{"compound": "rhombohedral AlInO3", "space_group": "R3m", "system": "-2.4% (11-20) biaxial strain", "method": "SevenNet-0+D3(BJ) (machine-learned potential)", "average volume per atom [Å³ per atom]": 10.8}
{"compound": "tetragonal MnSrCs2I2Br4", "space_group": "I4/mmm", "method": "HSEsol", "average volume per atom [Å³ per atom]": 38.1}
{"compound": "monoclinic AgPtCaSr", "space_group": "C2", "method": "r2SCAN+D3(BJ)", "average volume per atom [Å³ per atom]": 25.8}
{"compound": "In2TeSe", "space_group": "Cm", "system": "+2% uniaxial strain along [010]", "method": "rVV10", "remark": "doubtful: it relaxed to a cell whose proportions differ from the given one's by over 8%", "average volume per atom [Å³ per atom]": 31.1}
{"compound": "tetragonal Al3Ir2Mn", "space_group": "P4/mmm", "method": "SOGGA", "average volume per atom [Å³ per atom]": 12.9}
{"compound": "rhombohedral IrNaS2", "space_group": "R-3m", "method": "optB88-vdW", "average volume per atom [Å³ per atom]": 18.1}
{"compound": "tetragonal SnCd2GeAs4", "space_group": "I-4", "method": "DFT-HSE06", "average volume per atom [Å³ per atom]": 26.8}
{"compound": "trigonal Ga2BP3", "space_group": "P3m1", "system": "uniaxially strained by +2.4% along [0001]", "method": "DFT-PBEsol", "average volume per atom [Å³ per atom]": 17.4}
{"compound": "orthorhombic Cs2SeS2", "space_group": "Cmc21", "method": "DFT (LDA)", "average volume per atom [Å³ per atom]": 31.3}
{"compound": "rhombohedral Ag3K3P2", "space_group": "R-3m", "method": "DFT-r2SCAN", "average volume per atom [Å³ per atom]": 26.4}
{"compound": "BN", "space_group": "F-43m", "system": "+1.2% uniaxial strain along [111]", "method": "DFT (LDA)", "average volume per atom [Å³ per atom]": 5.8, "measured": "unstrained BN (F-43m): volume = 5.91 Å³/atom (diffraction)"}
{"compound": "rhombohedral ordered In0.8Al0.2P", "space_group": "R3m", "method": "BEEF-vdW", "average volume per atom [Å³ per atom]": 25.5}
{"compound": "rhombohedral ZrSnCl6", "space_group": "R-3", "system": "uniaxially strained by +0.8% along [0001]", "method": "DFT-r2SCAN", "average volume per atom [Å³ per atom]": 28.1}
{"compound": "tetragonal AgPtSc2", "space_group": "P4/mmm", "method": "SOGGA", "average volume per atom [Å³ per atom]": 18.1}
{"compound": "RbK5P2", "space_group": "P3m1", "system": "-0.75% biaxial strain in the (0001) plane", "method": "DFT-HSE06", "average volume per atom [Å³ per atom]": 35.7}
{"compound": "cubic AlGaPdRu", "space_group": "F-43m", "method": "DFT-r2SCAN", "average volume per atom [Å³ per atom]": 13.7}
{"compound": "monoclinic Sr4BaN2Te2", "space_group": "C2/m", "method": "PBEsol+D3", "remark": "doubtful: it relaxed to a cell whose proportions differ from the given one's by over 8%", "average volume per atom [Å³ per atom]": 28.8}
{"compound": "rhombohedral Ca2OS", "space_group": "R-3m", "method": "DFT (LDA)", "average volume per atom [Å³ per atom]": 17.0}
{"compound": "rhombohedral ScI3", "space_group": "R-3", "method": "rVV10", "average volume per atom [Å³ per atom]": 37.9}
{"compound": "orthorhombic ordered Hf0.5Zr0.5B", "space_group": "Amm2", "method": "DFT-PBEsol", "average volume per atom [Å³ per atom]": 12.9}
{"compound": "GaBNSb", "space_group": "Cm", "method": "BEEF-vdW", "average volume per atom [Å³ per atom]": 15.7}
{"compound": "trigonal CdMgSSe", "space_group": "P3m1", "system": "at p = 1 GPa", "method": "DFT-r2SCAN", "average volume per atom [Å³ per atom]": 25.4}
{"compound": "orthorhombic PdBa2O4", "space_group": "Cmmm", "method": "vdW-DF3-opt1", "average volume per atom [Å³ per atom]": 19.4}
{"compound": "orthorhombic PbTi5", "space_group": "Cmmm", "method": "MACE-MPA-0 (machine-learned potential)", "average volume per atom [Å³ per atom]": 18.3}